Calculated properties

Calculations on orthorhombic BaIF (barium fluoride iodide) [Pnma, #62] with r2SCAN yield a static dielectric constant ε0 of 7.9. Measurements on BaIF (P4/nmm) find a static permittivity of 8.8.

Calculations on orthorhombic praseodymium scandium oxide with r2SCAN yield a static dielectric constant ε0 of 24.0. As measured, PrScO3 (Pnma) has a static permittivity of 29 (film, along b, microwave microscopy).

Calculations on triclinic MgLa2Si3O10 [P-1, #2] with r2SCAN yield a static dielectric constant ε0 of 16.4.

Calculations on rhombohedral CaUO4 (calcium monouranate) [R-3m, #166] with r2SCAN yield a static dielectric constant ε0 of 18.1.

With r2SCAN, we obtain for trigonal MgCuLiS2 [P3m1, #156] a static dielectric constant ε0 of 14.3.

With r2SCAN, we obtain for trigonal CdSrAsH [P3m1, #156] a static dielectric constant ε0 of 17.7.

Calculations on orthorhombic Na2UO4 (sodium monouranate) [Cmmm, #65] with r2SCAN yield a static dielectric constant ε0 of 7.7.

With r2SCAN, we obtain for trigonal ScCuS2 [P3m1, #156] a static dielectric constant ε0 of 18.0.

With PBEsol, we obtain for cubic NiScAs [F-43m, #216] a static dielectric constant ε0 of 20.8.

With r2SCAN, we obtain for triclinic GaBe3LiS5 [P1, #1] a static dielectric constant ε0 of 7.5.

Calculations on CeZr2N4 [R-3m] with r2SCAN yield a static dielectric constant ε0 of 36.1.

Calculations on orthorhombic Ag2GeS3 [Cmc21, #36] with r2SCAN yield a static dielectric constant ε0 of 10.3.